In the lab, Be2MgN2 (P-3m1) shows a = 2.955, c = 5.088 Å (diffraction). Within r²SCAN, Be2MgN2 (P-3m1, trigonal) is found to have a lattice parameter a of 2.939 Å and a lattice constant c of 5.060 Å.
When Ir5Hf3B2 (P4/mbm) is measured, a = 9.264, c = 3.307 Å (single crystal, single-crystal X-ray diffraction). Within r²SCAN, Ir5Hf3B2 (P4/mbm, tetragonal) is found to have a lattice parameter a of 9.234 Å and a lattice constant c of 3.377 Å.
SnPdSe3 (P21/m, monoclinic) was studied in r²SCAN+D3(BJ), where its lattice parameter a equals 6.566 Å, its b lattice parameter equals 3.823 Å, its lattice constant c equals 9.142 Å, its ρ equals 6.687 g/cm3, its mean distance to the closest neighbouring atom equals 2.579 Å and its angle between the a and c axes of the conventional cell equals 90.03 °.
Within r²SCAN+rVV10, Mo4Se3Te5 (Pm, monoclinic) is found to have a lattice parameter a of 5.970 Å, a b lattice parameter of 3.453 Å and a lattice constant c of 14.00 Å.
Within r²SCAN, InGa2N3 (Pmn21) is found to have a lattice parameter a of 3.289 Å, a b lattice parameter of 10.01 Å and a lattice constant c of 4.634 Å.
Within PBEsol, a Ni_{Co} center in GaCoCr2O6 (R3, rhombohedral) (25% Ni) is found to have a lattice parameter a of 4.920 Å, a lattice constant c of 13.34 Å, an average distance from the dopant site to its 6 nearest neighbors of 2.008 Å and a volumetric strain based on volume per atom of 0.491 %.
PdRh2 (I4/mmm, tetragonal) was studied in r²SCAN, where its lattice parameter a equals 2.712 Å, its lattice constant c equals 11.53 Å, its ρ equals 12.23 g/cm3, its mean distance to the closest neighbouring atom equals 2.661 Å and its shortest interatomic distance equals 2.636 Å.
Zn8AuMg3 (Cm, monoclinic) was studied in r²SCAN, where its lattice parameter a equals 8.833 Å, its b lattice parameter equals 5.100 Å and its lattice constant c equals 8.821 Å.
Within r²SCAN, a Hg_{Zn} center in Ga2ZnSSe3 (P1, triclinic) (1 in 5) is found to have a lattice parameter a of 5.537 Å, a b lattice parameter of 5.561 Å, a lattice constant c of 6.656 Å, an average distance from the dopant site to its 4 nearest neighbors of 2.627 Å and a volumetric strain based on volume per atom of 1.586 %.
VCo3Ni4 (I4/mmm) was studied in r²SCAN (remark: doubtful), where its lattice parameter a equals 3.454 Å, its lattice constant c equals 14.54 Å, its ρ equals 8.853 g/cm3, its mean distance to the closest neighbouring atom equals 2.442 Å and its shortest interatomic distance equals 2.442 Å.
A Cs_{Ba} center in BaTeS3 (Pnma, orthorhombic) (1 in 8) was studied in r²SCAN, where its lattice parameter a equals 7.615 Å, its b lattice parameter equals 6.987 Å, its lattice constant c equals 11.10 Å, its average distance from the dopant site to its 9 nearest neighbors equals 3.608 Å and its volumetric strain based on volume per atom equals 1.480 %.
Ge9Si5 (Cm, monoclinic) was studied in r²SCAN, where its lattice parameter a equals 6.835 Å, its b lattice parameter equals 3.946 Å and its lattice constant c equals 22.66 Å.